According to r²SCAN+rVV10, C$_{3}$H$_{6}$MoN$_{2}$O$_{6}$ [P2$_{1}$/m] (at 1.5 GPa) has a cell length a of 7.118 Å, a unit cell dimension b of 6.514 Å, a lattice constant c of 8.187 Å, a mass per unit volume of 2.486 g/cm3, an average nearest-neighbor distance of 1.219 Å and a shortest center-to-vertex distance in the H coordination polyhedron of 0.977 Å. At the DFT (r2SCAN) level, Ru$_{6}$Cu$_{2}$IrCo$_{6}$ [Cm] (remark: not the ground state) shows a cell length a of 4.552 Å, a unit cell dimension b of 7.884 Å, a lattice constant c of 10.68 Å, a mass per unit volume of 11.20 g/cm3, an average nearest-neighbor distance of 2.568 Å and a lattice angle β of the conventional cell of 98.18 °. According to DFT (r2SCAN), Ta$_{3}$Ir$_{2}$PdGaAlIn [Pm] has a cell length a of 7.556 Å, a unit cell dimension b of 2.928 Å, a lattice constant c of 7.586 Å, a mass per unit volume of 14.20 g/cm3, an average nearest-neighbor distance of 2.661 Å and a lattice angle β of the conventional cell of 119.8 °. According to DFT (PBEsol), Zn$_{2}$Sn$_{2}$BiAsSb$_{2}$ [P1] has a cell length a of 6.183 Å, a unit cell dimension b of 6.233 Å, a lattice constant c of 7.633 Å, a mass per unit volume of 6.168 g/cm3, an average nearest-neighbor distance of 2.578 Å and a shortest center-to-vertex distance in the Sn coordination polyhedron of 2.663 Å. At the DFT (r2SCAN) level, In$_{3}$PAs$_{2}$ [Imm2] (+1.6% biaxial strain in the (001) plane) shows a cell length a of 4.341 Å, a unit cell dimension b of 13.02 Å, a lattice constant c of 5.929 Å, a mass per unit volume of 5.205 g/cm3, an average nearest-neighbor distance of 2.601 Å and a shortest center-to-vertex distance in the P coordination polyhedron of 2.573 Å. At the rev-vdW-DF2 level, VTe2 [R3m] (at 1.5 GPa) shows a cell length a of 3.570 Å, a lattice constant c of 19.60 Å, a mass per unit volume of 7.051 g/cm3, an average nearest-neighbor distance of 2.686 Å, a shortest center-to-vertex distance in the Te coordination polyhedron of 2.683 Å and a longest Te–X distance (X = first-shell neighbor) of 2.693 Å. According to DFT (r2SCAN), Pb$_{2}$NbTaO$_{6}$ [P4/mmm] has a cell length a of 4.057 Å, a lattice constant c of 8.129 Å, a mass per unit volume of 9.734 g/cm3, an average nearest-neighbor distance of 2.180 Å, a shortest center-to-vertex distance in the O coordination polyhedron of 2.001 Å and a longest O–X distance (X = first-shell neighbor) of 2.063 Å. At the DFT (r2SCAN) level, TaV$_{3}$Pd$_{4}$ [Fmm2] (remark: doubtful: a reported test of magnetic order or of stability may not show what is said of it) shows a cell length a of 6.105 Å and a unit cell dimension b of 6.447 Å. At the r²SCAN+D3(BJ) level, Hg$_{3}$GeO$_{4}$ [P1] (-0.75% biaxial strain in the (100) plane) shows a cell length a of 5.234 Å, a unit cell dimension b of 5.480 Å, a lattice constant c of 5.674 Å, a mass per unit volume of 8.929 g/cm3, an average nearest-neighbor distance of 1.894 Å and a shortest center-to-vertex distance in the Ge coordination polyhedron of 1.738 Å. At the DFT (r2SCAN) level, Ru4NiCu3Al8 [Amm2] shows a cell length a of 3.002 Å, a unit cell dimension b of 5.843 Å, a lattice constant c of 23.68 Å, a mass per unit volume of 6.951 g/cm3, an average nearest-neighbor distance of 2.537 Å and a shortest center-to-vertex distance in the Ru coordination polyhedron of 2.513 Å. According to DFT (r2SCAN), BeCdGe$_{2}$P$_{4}$ [I$\bar{4}$] has a cell length a of 5.444 Å, a lattice constant c of 10.74 Å, a mass per unit volume of 4.077 g/cm3 and an average nearest-neighbor distance of 2.285 Å. At the DFT (r2SCAN) level, ordered Ta$_{0.25}$Nb$_{0.75}$Fe$_{2}$ [R3m] (spins ferromagnetic) shows a cell length a of 4.868 Å, a lattice constant c of 23.85 Å, a mass per unit volume of 9.225 g/cm3 and an average nearest-neighbor distance of 2.569 Å. According to DFT (r2SCAN), Rh$_{3}$Pt$_{4}$ [Immm] (+1.2% uniaxial strain along [001]) has a cell length a of 2.742 Å, a unit cell dimension b of 3.856 Å, a lattice constant c of 19.49 Å, a mass per unit volume of 17.56 g/cm3, an average nearest-neighbor distance of 2.737 Å and a shortest center-to-vertex distance in the Rh coordination polyhedron of 2.735 Å. At the hybrid DFT (HSE06) level, InN [P4$_{2}$/mnm] (-1% biaxial strain in the (001) plane) shows a cell length a of 5.993 Å, a lattice constant c of 3.567 Å, a mass per unit volume of 6.679 g/cm3, an average nearest-neighbor distance of 2.122 Å, a shortest center-to-vertex distance in the In coordination polyhedron of 2.122 Å and a longest In–X distance (X = first-shell neighbor) of 2.183 Å. In the lab, unstrained InN (P63mc) shows a density of 6.81 g/cm³ (298 K). At the DFT (r2SCAN) level, Sc$_{3}$NiZn$_{2}$ [P$\bar{3}$m1] shows a cell length a of 4.621 Å, a lattice constant c of 5.681 Å, a mass per unit volume of 5.127 g/cm3, an average nearest-neighbor distance of 2.810 Å, a shortest center-to-vertex distance in the Zn coordination polyhedron of 2.812 Å and a longest Zn–X distance (X = first-shell neighbor) of 3.305 Å. At the DFT (r2SCAN) level, Pt$_{2}$CoNiAl$_{6}$ [Pm] (+4.5% biaxial strain in the (001) plane) shows a cell length a of 5.282 Å, a unit cell dimension b of 4.280 Å, a lattice constant c of 6.883 Å, a mass per unit volume of 7.145 g/cm3, an average nearest-neighbor distance of 2.469 Å and a shortest center-to-vertex distance in the Pt coordination polyhedron of 2.543 Å. At the DFT (r2SCAN) level, Ba$_{6}$Se$_{4}$S [C2/m] shows a cell length a of 8.099 Å, a unit cell dimension b of 13.97 Å, a lattice constant c of 8.098 Å, a mass per unit volume of 4.512 g/cm3, an average nearest-neighbor distance of 3.261 Å and a lattice angle β of the conventional cell of 109.7 °. At the r²SCAN+D3(BJ) level, Mo$_{4}$SSe$_{6}$Te [Cm] shows a cell length a of 26.90 Å, a unit cell dimension b of 3.314 Å, a lattice constant c of 5.732 Å, a mass per unit volume of 6.763 g/cm3, an average nearest-neighbor distance of 2.511 Å and a lattice angle β of the conventional cell of 102.2 °. According to DFT (r2SCAN), IrAgCu2Al4 [P3m1] (+1.6% uniaxial strain along [0001]) has a cell length a of 4.183 Å, a lattice constant c of 7.969 Å, a mass per unit volume of 7.360 g/cm3, an average nearest-neighbor distance of 2.539 Å, a shortest center-to-vertex distance in the Cu coordination polyhedron of 2.504 Å and a longest Cu–X distance (X = first-shell neighbor) of 3.267 Å. According to DFT (PBEsol), FeCoPd$_{4}$Ni$_{5}$ [Cm] has a cell length a of 13.10 Å, a unit cell dimension b of 3.648 Å, a lattice constant c of 5.790 Å, a mass per unit volume of 10.38 g/cm3, an average nearest-neighbor distance of 2.480 Å and a lattice angle β of the conventional cell of 105.3 °. At the hybrid DFT (HSE06) level, Cu$_{2}$CdGeS$_{4}$ [Fmm2] shows a cell length a of 7.806 Å, a unit cell dimension b of 7.807 Å, a lattice constant c of 10.55 Å, a mass per unit volume of 4.551 g/cm3 and an average nearest-neighbor distance of 2.298 Å. When Cu2CdGeS4 (orthorhombic, Pmn21) is measured, the density is 4.6 g/cm³ (calculated from X-ray cell). According to DFT (PBEsol), MnFeZn$_{4}$ [Immm] has a cell length a of 4.119 Å, a unit cell dimension b of 5.242 Å, a lattice constant c of 7.175 Å, a mass per unit volume of 7.981 g/cm3, an average nearest-neighbor distance of 2.464 Å and a shortest center-to-vertex distance in the Zn coordination polyhedron of 2.385 Å. At the r²SCAN+D3(BJ) level, C$_{10}$H$_{10}$Cl$_{2}$HgN$_{6}$O$_{2}$ [P$\bar{1}$] (at 6 GPa) shows a cell length a of 3.460 Å, a unit cell dimension b of 5.982 Å, a lattice constant c of 14.03 Å, a mass per unit volume of 3.106 g/cm3, an average nearest-neighbor distance of 1.263 Å and a shortest center-to-vertex distance in the H coordination polyhedron of 1.013 Å. Experimentally, C10H10Cl2HgN6O2 (P-1) has a = 3.845, b = 6.417, c = 14.854 Å (single crystal, 298 K, single-crystal X-ray diffraction, on the paper's own axes). According to hybrid DFT (HSE06), KAg$_{2}$PCl$_{6}$ [R3] has a cell length a of 7.332 Å, a lattice constant c of 20.46 Å, a mass per unit volume of 2.607 g/cm3, an average nearest-neighbor distance of 2.414 Å, a shortest center-to-vertex distance in the Ag coordination polyhedron of 2.499 Å and a longest Ag–X distance (X = first-shell neighbor) of 3.296 Å. According to hybrid DFT (HSE06), GeS$_{2}$ [I$\bar{4}$2d] (-1.5% uniaxial strain along [001]) has a cell length a of 5.777 Å, a lattice constant c of 8.875 Å, a mass per unit volume of 3.067 g/cm3, an average nearest-neighbor distance of 2.225 Å, a shortest center-to-vertex distance in the S coordination polyhedron of 2.225 Å and a longest S–X distance (X = first-shell neighbor) of 2.225 Å. Experimentally, unstrained GeS2 (I-42d) has a = 5.48, c = 9.143 Å (diffraction). Experimentally, unstrained GeS2 (orthorhombic, Fdd2) has a density of 2.94 g/cm³ (287 K). According to DFT (r2SCAN), cubic HfO2 [Fm-3m] has a cell length a of 5.034 Å, a mass per unit volume of 10.96 g/cm3, an average nearest-neighbor distance of 2.180 Å and a minimum nearest-neighbour distance for Hf of 2.180 Å. Experimentally, it has a = 5.1 Å (CaF2 type (C1)) and a density of 10.43 g/cm³ (cubic). At the DFT (r2SCAN) level, Pb$_{4}$HgTe$_{5}$ [I4/mmm] (+1% biaxial strain in the (001) plane) shows a cell length a of 4.629 Å, a lattice constant c of 32.00 Å, a mass per unit volume of 8.073 g/cm3, an average nearest-neighbor distance of 3.134 Å, a shortest center-to-vertex distance in the Pb coordination polyhedron of 3.120 Å and a longest Pb–X distance (X = first-shell neighbor) of 3.331 Å. At the DFT (r2SCAN) level, Hf$_{2}$RuAl$_{3}$ [P6$_{3}$/mmc] (+1.2% uniaxial strain along [11-20]) shows a cell length a of 5.234 Å, a lattice constant c of 8.423 Å, a mass per unit volume of 8.888 g/cm3, an average nearest-neighbor distance of 2.722 Å, a shortest center-to-vertex distance in the Ru coordination polyhedron of 2.591 Å and a longest Ru–X distance (X = first-shell neighbor) of 2.599 Å. According to r²SCAN+D3(BJ), Hf4ZrS9Te [P3m1] (+0.5% biaxial strain in the (0001) plane) has a cell length a of 3.675 Å, a lattice constant c of 29.78 Å, a mass per unit volume of 5.823 g/cm3, an average nearest-neighbor distance of 2.566 Å, a shortest center-to-vertex distance in the S coordination polyhedron of 2.505 Å and a longest S–X distance (X = first-shell neighbor) of 2.567 Å. At the r²SCAN+D3(BJ) level, Ta$_{2}$Sn$_{2}$S$_{7}$Se [P3m1] (at 1 GPa) shows a cell length a of 3.518 Å, a lattice constant c of 23.43 Å, a mass per unit volume of 5.968 g/cm3, an average nearest-neighbor distance of 2.518 Å, a shortest center-to-vertex distance in the Ta coordination polyhedron of 2.482 Å and a longest Ta–X distance (X = first-shell neighbor) of 2.602 Å. According to DFT (r2SCAN), Sn$_{4}$Si$_{7}$C [Pm] (-1% biaxial strain in the (010) plane) has a cell length a of 6.901 Å, a unit cell dimension b of 4.006 Å, a lattice constant c of 9.604 Å, a mass per unit volume of 4.276 g/cm3, an average nearest-neighbor distance of 2.309 Å and a shortest center-to-vertex distance in the C coordination polyhedron of 1.904 Å. According to r²SCAN+rVV10, C$_{6}$H$_{14}$N$_{8}$NiO$_{2}$ [P2$_{1}$/c] has a cell length a of 5.445 Å, a unit cell dimension b of 6.609 Å, a mass per unit volume of 1.816 g/cm3, an average nearest-neighbor distance of 1.168 Å, a lattice angle β of the conventional cell of 97.07 ° and a shortest center-to-vertex distance in the H coordination polyhedron of 1.014 Å. Experiment gives it a = 5.438, b = 6.677, c = 15.437 Å (single crystal, 100 K, single-crystal X-ray diffraction, on the paper's own axes).